| Compound | Symmetry | System | Functional | Remark | Result | experiment |
|---|---|---|---|---|---|---|
| B1 yttrium monoantimonide | - | - | r2SCAN0 | - | modulus of elasticity in shear (isotropic) 44.8 GPa; E$_{iso}$ 110 GPa; isotropic Poisson's ratio 0.225; elastic stiffness c11 158 GPa; elastic stiffness c12 20.8 GPa; elastic stiffness c13 20.8 GPa | - |
| monoclinic thallium gallium selenide | - | - | vdW-DF3-opt2 | it relaxed far from the starting structure | formation energy per atom -0.54 eV atom⁻¹ | - |
| rock-salt lanthanum mononitride | Fm$\bar{3}$m | - | r2SCANh | - | Debye characteristic temperature 414 K | Debye temperature 300 K (B1, calorimetric, computed per mole of metal atoms only, low-temperature specific heat) |
| K3SmAs2S8 | C2/c | based on the r²SCAN-rVV10 crystal structure | HLE17 | 4f levels left out | computed smallest direct gap 2.17 eV | band gap 2.2 eV (UV/vis/NIR spectroscopy) |
| farringtonite tribasic magnesium phosphate | - | - | revPBE | - | computed smallest direct gap 5.18 eV | - |
| LiGdF4 | I41/a | on the r2SCAN structure | r2SCAN with independent particles and HSE06's gap, at long wavelengths | - | optical index n 1.47; birefringence magnitude 0.0135 | - |
| β-triniobium octabromide | - | - | HSEsol | - | formation energy per atom -1.14 eV atom⁻¹ | - |
| β-NaFeO2-type lithium indium disulfide | - | on the r2SCAN structure | QSGW with the vertex | - | computed smallest direct gap 4.09 eV | band gap 3.57 eV (orthorhombic wurtzite-type (beta-NaFeO2 type), single crystal, 300 K, optical absorption edge) |
| corundum-type Mg$_{4}$Ta$_{2}$O$_{9}$ | - | - | B3LYP | - | top Γ-point phonon frequency ν$_{max}$ with the long-range dipole-dipole (LO-TO) correction 816 cm⁻¹ | - |
| epsilon-iron monosilicide | - | - | rVV10 | - | a-axis length 4.466 Å | a = 4.517 Å (B20) |
| tetragonal ZnTa$_{2}$O$_{6}$ (zinc tantalate) | P4$_{2}$/mnm | - | HSE06+D3 | - | optical permittivity ε$_{opt}$ 4.67 | - |
| monoclinic CsBi$_{4}$Te$_{6}$ (caesium bismuth telluride) | C2/m | on the r2SCAN+rVV10 structure | HSE06 | - | computed smallest direct gap 0.75 eV | band gap 0.1 eV (powder, 295 K, infrared diffuse reflectance) |